Calculated properties

Compound & Space group & Case & Method & V/N [A^3/atom] & observed \\
\hline
Hf3Ti5Si8 & Pmm2 & at 10 GPa & DFT-PBEsol & 14 & - \\
InGaS2 & P63mc & - & PET-OMAD-S+D3(BJ) (machine-learned potential) & 22 & - \\
orthorhombic TiZrSi4 & Amm2 & - & PET-OMat-S (machine-learned potential) & 16 & - \\
orthorhombic Te2Ta2O9 & Fdd2 & - & MACE-MPA-0 (machine-learned potential) & 15 & Te2Ta2O9 (P21/c): volume 14.55 Å³/atom (diffraction) \\